{"formula": "monoclinic SrHfV₂O₈", "sg": "C2/m", "xc": "r²SCAN", "volume [Å³ per atom]": 15.3}
{"formula": "HgIn2Se4", "sg": "I-4", "xc": "r2SCAN+rVV10", "volume [Å³ per atom]": 28.6, "experimental value": "volume 28.00 Å³/atom (diffraction)"}
{"formula": "rhombohedral ZnIn₂SnO₆", "sg": "R3", "xc": "r²SCAN", "volume [Å³ per atom]": 12.1}
{"formula": "cubic AlN", "sg": "F4̄3m", "xc": "r²SCAN", "volume [Å³ per atom]": 10.4, "experimental value": "AlN (P63mc): volume 10.43 Å³/atom (diffraction)"}
{"formula": "orthorhombic CsMoO₂F₃", "sg": "Imma", "xc": "r²SCAN", "volume [Å³ per atom]": 18.3, "experimental value": "volume 17.89 Å³/atom (diffraction)"}
{"formula": "Cs2Cu3ZrF12", "sg": "R-3m", "xc": "r²SCAN", "volume [Å³ per atom]": 16.8, "experimental value": "volume 16.79 Å³/atom (292 K, diffraction)"}
{"formula": "monoclinic C₆H₁₈Cl₄MnN₂", "sg": "P2₁/c", "xc": "r2SCAN+rVV10", "volume [Å³ per atom]": 11.0, "experimental value": "volume 11.18 Å³/atom (295 K, diffraction)"}
{"formula": "SrTiGeO5", "sg": "P21/c", "xc": "r²SCAN", "volume [Å³ per atom]": 12.8, "experimental value": "volume 12.75 Å³/atom (diffraction)"}
{"formula": "orthorhombic Cs₂LiMnO₄", "sg": "Cmc2₁", "xc": "r2SCAN+U", "volume [Å³ per atom]": 18.5}
{"formula": "rhombohedral LaInPO", "sg": "R3̄m", "xc": "r²SCAN", "volume [Å³ per atom]": 22.1}
{"formula": "orthorhombic Pb₃ZrTi₂O₉", "sg": "Pmm2", "xc": "r²SCAN", "volume [Å³ per atom]": 13.6}
{"formula": "InTa3O9", "sg": "P21/m", "xc": "r²SCAN", "volume [Å³ per atom]": 12.1}
{"formula": "orthorhombic ScTi₂N₂", "sg": "Immm", "xc": "r²SCAN", "volume [Å³ per atom]": 12.3}
{"formula": "rock-salt InN", "xc": "r²SCAN", "volume [Å³ per atom]": 12.6, "experimental value": "InN (P63mc): volume 15.39 Å³/atom (diffraction)"}
{"formula": "orthorhombic Si₂(CN₂)N₂", "sg": "Aea2", "xc": "r²SCAN", "volume [Å³ per atom]": 13.2}
{"formula": "monoclinic Ag(BF₄)F", "sg": "C2/c", "xc": "r²SCAN", "volume [Å³ per atom]": 13.4, "experimental value": "Ag(BF4)F (P4/n): volume 12.86 Å³/atom (diffraction)"}
{"formula": "PbHfS3", "sg": "Pnma", "xc": "r2SCAN+rVV10", "volume [Å³ per atom]": 23.5, "experimental value": "volume 23.40 Å³/atom (diffraction)"}
{"formula": "tetragonal PdB₂O₄", "sg": "I4̄2d", "xc": "r²SCAN", "volume [Å³ per atom]": 9.3, "experimental value": "volume 9.24 Å³/atom (diffraction)"}
{"formula": "PbCuAsO4", "sg": "P-1", "xc": "r²SCAN", "volume [Å³ per atom]": 15.3}
{"formula": "ZrGe2O6", "sg": "P-31m", "xc": "r²SCAN", "volume [Å³ per atom]": 10.4}
{"formula": "orthorhombic PtSi", "sg": "Pnma", "xc": "r²SCAN", "volume [Å³ per atom]": 15.1, "experimental value": "volume 14.95 Å³/atom (diffraction)"}
{"formula": "monoclinic Ge₄Te₃Se", "sg": "P2/c", "xc": "r2SCAN+rVV10", "volume [Å³ per atom]": 25.9}
{"formula": "triclinic TiSn₄O₁₀", "sg": "P1̄", "xc": "r²SCAN", "volume [Å³ per atom]": 11.8}
{"formula": "Sr2ZnMoO6", "sg": "Fm-3m", "xc": "r²SCAN", "volume [Å³ per atom]": 12.4, "experimental value": "Sr2ZnMoO6 (I4/m): volume 12.46 Å³/atom (diffraction)"}